Computed values

crystal  space group  system  method  remark  result  observed
Bi3InSe6  Cm  Ti_{Bi} center (site 2 of 3), 1 in 9  HSE06+D3(BJ)  doubtful  theoretical max. energy gap near EF 0.896 eV  Bi1.5In0.5Se3 (alloy, R-3m): band gap = 0.6 eV (film, optical)
alpha-Sr2VO4  I4/mmm  (001) surface, 12.6 Å film  DFT (r2SCAN)  -  WF 1.96 eV  -
pyrite-type SiN2  -  Ga_{N} center, 1 in 32  N12  -  cell spin magnetic moment 2 μ_B; highest spin magnetic moment among all atomic sites 0.576 μ_B  -
Ti2TaAlC2  P-3m1  -  DFT (r2SCAN)  -  formation energy from the elements -0.87 eV per atom  -
ordered Mg0.5Zn0.5Sc  P4mm  Vac_{Zn}^0 center, 32-atom cell, from the pure elements  PET-OMat-S (machine-learned potential)  -  defect formation enthalpy ΔHf 1.25 eV  -
CaPd2NiGa4  R-3m  Co_{Pd} center, 1 in 8  hybrid DFT (HSE06)  -  DOS within ~0.4 eV of EF 0.321 states/eV per atom  -
NaAgN2O4  Fdd2  (100) surface, 3.8 Å film  DFT (PBEsol)  -  surface energy per unit area 0.11 J/m2  -
Ta2NbV2N5  P3m1  neutral vanadium-on-tantalum antisite defect (site 1 of 2), 40-atom cell  DFT (r2SCAN)  -  DOS within ~0.4 eV of EF 0.129 states/eV per atom  -